Simulation summary

Formula  Space group  Theory  Remark  Result  observed
disodium trititanate  P21/m, No. 11  PBE  without LO-TO splitting  maximum zone-center phonon frequency (no LO-TO splitting) 871 1/cm  -
holmium orthocobaltite  Pnma, No. 62  HSE06+D3  -  ΔHf -2.63 eV per atom  -
Au2Sc  I4/mmm, No. 139  BEEF-vdW, with its ensemble's spread  -  ΔHf -0.77 eV per atom  formation enthalpy -250.2 kJ/mol (high-temperature direct synthesis calorimetry)
PdCrO2  R-3m  vdW-DF2  -  ΔHf -1.68 eV per atom  -
CdCu2S4Si  Pmn21, No. 31  B3LYP  -  mean atomic volume 20.4 Å3/atom  volume 19.24 Å³/atom (diffraction)
bismuth tungsten oxide  Pca21, No. 29  rVV10  -  mean atomic volume 14.2 Å3/atom  volume 13.53 Å³/atom (296 K, diffraction)
C54 TiSi2  Fddd  revTPSS  -  bulk modulus B0 157 GPa  bulk modulus 148.9 GPa (single crystal, Hill average of Nakamura's measured elastic constants)
Ba2GaTe5Y  Cmc21, No. 36  B3LYP  -  ΔHf -1.57 eV per atom  -
PbFeO(BO3)  Pnma  HSEsol  in its own antiferromagnetic order  magnetization M 0.00 μ_B/atom  -
indium sesquitelluride  Imm2, No. 44  r²SCAN, corrected for spin-orbit coupling  -  ΔHf -0.44 eV per atom  In2Te3 (cubic, F-43m): formation enthalpy -191 kJ/mol
C15 Ir2Y  -  r²SCAN+rVV10  -  ΔHf -0.85 eV per atom  formation enthalpy -178.2 kJ/mol (powder, direct synthesis calorimetry at 1473 K)
CaB3O3(OH)5·4H2O  P21/c  BLYP  -  ΔHf -1.55 eV per atom  -